{"compound": "h-BN", "system": "uniaxial strain ε = +1% along [1-100]", "method": "rev-vdW-DF2", "total energy per atom referenced to zero strain [meV atom⁻¹]": 2.234, "uniaxial stress (+ tensile, − compressive) [GPa]": 8.226}
{"compound": "SrAgSeCl", "space_group": "P4/nmm", "method": "PET-MAD-S 1.6 (machine-learned potential)", "elastic stiffness c44 [GPa]": 18.65, "VRH Poisson's ratio": 0.302, "polycrystalline longitudinal sound velocity [km s⁻¹]": 3.578, "shear sound speed (polycrystalline) [km s⁻¹]": 1.904, "Debye temperature derived from elastic moduli [K]": 218.1}
{"compound": "rhombohedral ZrHfSe4", "space_group": "R-3m", "method": "r²SCAN", "formation energy per atom [eV atom⁻¹]": -1.2}
{"compound": "In2AlSb3", "space_group": "P3m1", "system": "+1% uniaxial strain along [11-20]", "method": "PBE0", "computed band-gap energy [eV]": 1.7}
{"compound": "orthorhombic Hf2Fe2Ti2Ge5", "space_group": "Ibam", "method": "PBE", "magnetic moment [μ_B/atom]": 0.0}
{"compound": "orthorhombic In2TeS", "space_group": "Fmmm", "system": "+3% (010) biaxial strain", "method": "SevenNet-l3i5 (machine-learned potential)", "volume [Å3/atom]": 32}
{"compound": "TlAlAs2", "space_group": "P4/mmm", "system": "at 1.5 GPa", "method": "revPBE", "remark": "without LO-TO splitting", "maximum zone-center phonon frequency (no LO-TO splitting) [1/cm]": 215}
{"compound": "hexagonal WS3", "space_group": "P6/mmm", "method": "PBEsol", "electronic density of states near the Fermi level (within about 0.4 eV) [states/eV per atom]": 0.518, "arithmetic mean of the Voigt and Reuss shear moduli [GPa]": 41.60, "VRH-averaged elastic modulus E [GPa]": 106.0, "elastic stiffness c11 [GPa]": 163.3, "elastic stiffness c12 [GPa]": 38.33, "elastic stiffness c13 [GPa]": 22.10}
{"compound": "monoclinic GeSi2O6", "space_group": "C2", "system": "(100)-plane biaxial strain: -2.25%, cell clamped out of plane", "method": "PET-OMat-S (machine-learned potential)", "total energy per atom referenced to zero strain [meV atom⁻¹]": 4.415, "average of the two in-plane principal stresses (tension taken as positive) [GPa]": -2.393}
{"compound": "4H-ZnS", "system": "+3.6% (0001) biaxial strain", "method": "PBE", "volume [Å3/atom]": 21, "lab value": "unstrained ZnS (4-layer polytype, P63mc): volume 19.81 Å³/atom (diffraction)"}
{"compound": "tetragonal Zr2PbSrO6", "space_group": "I-42m", "system": "+3% (001) biaxial strain", "method": "mBJ", "remark": "doubtful", "m_e* [m_0]": 0.77}
{"compound": "tetragonal NiTiSi2", "space_group": "P4/mmm", "system": "+1.5% (001) biaxial strain", "method": "PBEsol", "strain component in the direction normal to (001) [%]": -1.295}
{"compound": "Cs2Al2SO3", "space_group": "R-3m", "method": "PBE", "computed band-gap energy [eV]": 3.5}
{"compound": "Zn6WO8", "space_group": "Fm-3m", "system": "at 6 GPa", "method": "HSE03", "computed band-gap energy [eV]": 0.0}
{"compound": "orthorhombic Ba2ZnAsBi", "space_group": "Ima2", "method": "MACE-MPA-0 (machine-learned potential)", "lowest optical phonon frequency at Γ (imaginary shown as negative) [1/cm]": 38.44}
{"compound": "monoclinic SnO2", "space_group": "C2/c", "method": "PBEsol", "volume [Å3/atom]": 15, "lab value": "SnO2 (P42/mnm): volume 11.92 Å³/atom (diffraction)"}